Within hybrid DFT (HSE06), BeCdSe₂ (space group Cm, No. 8) is found to have a computed energy band gap of 2.47 eV. Within SevenNet-l3i5 (machine-learned potential), Sr2SnO2S2 (space group C2/m) is found to have a ΔEf of -1.89 eV/atom. Al₆PtSi₂ (space group P6̄2m, No. 189) was studied in rVV10, where its mean density of states in a window of roughly ±0.2 eV centred on EF equals 0.269 states/eV per atom. Within hybrid DFT (HSE06), GaLi₂Te₄Tl (space group I4̄, No. 82) ([001] axis strained uniaxially by -1%) is found to have a computed energy band gap of 1.66 eV. Within DFT (r2SCAN), BaSn2 (space group P63/mmc) is found to have a ΔEf of -0.65 eV/atom. Within DFT (r2SCAN), D022 Ni₃W is found to have a mass per unit volume of 12.89 g/cm³, an avg. NN distance rNN of 2.510 angstrom, a unit-cell parameter a of 3.550 angstrom, a lattice constant c of 7.355 angstrom and an average nearest-neighbor distance at the 12-coordinate W site of 2.541 angstrom. Within DFT (r2SCAN), NbRh₃V₂ (space group P4/mmm, No. 123) is found to have a ρλ figure of merit for c-axis transport of 7.983 10⁻¹⁶ Ω m². O₂Zn (space group Pa3̄, No. 205) (-1.5% biaxial strain parallel to (001)) was studied in hybrid DFT (HSE06), where its computed minimum vertical band gap equals 4.569 eV. Na₂O₆SnTe (space group R3, No. 146) was studied in hybrid DFT (HSE06), where its computed minimum vertical band gap equals 4.538 eV. Within DFT-LDA, BiTiZn (space group I4/mmm, No. 139) (shear strain of +5.4% between the [110] and [001] directions) is found to have a mean density of states in a window of roughly ±0.2 eV centred on EF of 0.689 states/eV per atom. Within DFT (r2SCAN), C₂HfSi (space group P3m1, No. 156) is found to have a hole effective mass (harmonic mean over directions) of 1.052 m_e. Within r2SCAN0, MgO₂Zn (space group P3m1, No. 156) is found to have a computed minimum vertical band gap of 4.568 eV. Measurements on MgO2Zn (alloy, P63mc) find a band gap of 4.5 eV (film). α-CdP₂ (-2.4% biaxial strain parallel to (001)) was studied in PET-OMat-S (machine-learned potential), where its V/N equals 23.4 Å³ per atom. As measured, unstrained CdP2 (Pna21) has a volume of 23.07 Å³/atom (diffraction). B₂Ta (space group Pmmn, No. 59) was studied in PET-OMAD-S (machine-learned potential) (remark: without LO-TO splitting), where its ω_max(Γ) equals 736 cm-1. Au₂Cu₃Sn (space group C2/m, No. 12) (-3% (010) biaxial strain, out-of-plane dimension fixed) was studied in DFT (r2SCAN), where its avg. NN distance rNN equals 2.583 angstrom, its minimum distance from Au to its nearest neighbors equals 2.583 angstrom and its distance from gold to the furthest atom in its first coordination sphere equals 3.035 angstrom. Within DD-RSH-CAM, MgHg2Zn3S6 (space group P3m1) (at 1 GPa) is found to have a computed energy band gap of 2.38 eV.